DFT results

Formula  Symmetry  Case  Method  Remark  Result  experimental value
monoclinic Sc2Mn2Ga2C  C2/m  (100) slab, 4.3-Å-thick slab  r²SCAN+rVV10  -  density of states within about 0.2 eV of the Fermi energy 0.588 states/eV per atom; near-E_F spin polarization 37.15 %; largest single-site spin moment (m_max) 3.658 μ_B  -
Pt3S2Te4  -  sheet  AM05  -  EA 4.2 eV  -
tetragonal Zr2Si  I4/mcm  Pd-for-Si substitution, substituted fraction x = 1/8  r²SCAN  -  density of states within about 0.4 eV of the Fermi energy 0.660 states/eV per atom  -
orthorhombic Ca2CuO3  Immm  -  PBEsol+DMFT  -  highest long-lived on-site d-electron moment in the paramagnetic (PM) phase 0.751 μ_B; maximum equal-time d-shell moment 0.905 μ_B  -
orthorhombic Nb6WMo5  Immm  (001) slab, 6.8-Å-thick slab  GGA-PBEsol  -  density of states within about 0.2 eV of the Fermi energy 1.181 states/eV per atom  -
monoclinic KZrSe2F  P21/m  (010) slab, 3.8-Å-thick slab  DFT-LDA  doubtful: it includes the strain energy of another functional's geometry  surface formation energy 0.5 J/m²  -
Mo3CoNi2Si3  Imm2  (100) surface, 7.4 Å film  r²SCAN  -  density of states within about 0.2 eV of the Fermi energy 0.704 states/eV per atom  -
monoclinic NbTi2Se6  C2/m  -  r²SCAN+rVV10  -  V/N 23 Å³/atom  -
cubic V3Ru  Fm-3m  (110) slab, 6.3-Å-thick slab  mBEEF  doubtful: it includes the strain energy of another functional's geometry  surface formation energy 3.0 J/m²  -
monoclinic RbHgF2Br  P21/m  (110) slab, 3.9-Å-thick slab  DFT-LDA  doubtful: it includes the strain energy of another functional's geometry  surface formation energy 0.3 J/m²  -
orthorhombic P4N6O  Pnnm  As-for-P substitution (next to 4 N), substituted fraction x = 1/16  DFT-LDA  doubtful: it includes the strain energy of another functional's geometry  substitution energy 3.3 eV  -
Mg2CuAl  -  (0001) film, approximately 13 Å thick, indexed in the ordered unit cell, with Zn on the outermost Mg sites  HISS  -  work function φ 4.0 eV  -
tetragonal Na5HCl4  I4/mmm  (100) slab, 5.9-Å-thick slab  GGA-PBEsol  -  ionization energy 4.6 eV  -
SrZn  Pnma  (001) surface, 6.2 Å film  GGA-PBEsol  -  work function φ 2.8 eV  -
monoclinic WMo2ReSe8  Pm  -  r²SCAN+D3(BJ)-ATM  -  E_f -0.6 eV per atom  -
monoclinic Pd2Ag5  C2/c  (001) slab, 11.0-Å-thick slab  GGA-PBEsol  doubtful  density of states within about 0.2 eV of the Fermi energy 0.319 states/eV per atom  -
trigonal YZr3Al8  P3m1  Na-for-Zr substitution (next to 12 Al, 3 Y and 1 Zr), substituted fraction x = 1/9  OFR2  -  density of states within about 0.4 eV of the Fermi energy 0.369 states/eV per atom  -
orthorhombic Ni5Al  Pmmn  (010) slab, 11.1-Å-thick slab  r²SCAN  -  work function φ 4.4 eV  -
MgPdAu6  Fmmm  (110) surface, 11.7 Å film  GGA-PBEsol  -  work function φ 5.0 eV  -
tetragonal La2Ni3P4  P-4m2  neutral missing P atom (3-fold site), 36-atom supercell, elemental reference states  GAM  doubtful: it includes the strain energy of another functional's geometry  ΔE_f 1.2 eV  -
monoclinic Ga7P3As3Sb  Cm  neutral P antisite on the As site (site 2 of 3), 42-atom supercell, elemental reference states  GGA-PBEsol  doubtful: it relaxed to a cell whose proportions differ from the given one's by over 8%  ΔE_f -0.2 eV  -
hexagonal W2Cr2CN3  P-6m2  Mo-for-W substitution, 25% Mo doping  AM05  -  density of states within about 0.4 eV of the Fermi energy 0.574 states/eV per atom  -
tetragonal Ti3Te2  I4/mmm  sheet, 1 ML  r²SCAN+rVV10  -  work function φ 4.2 eV  -
perite (PbBiO2Cl)  -  -  PET-MAD-S 1.6+D3(BJ) (machine-learned potential)  -  V/N 19 Å³/atom  volume 19.49 Å³/atom (diffraction)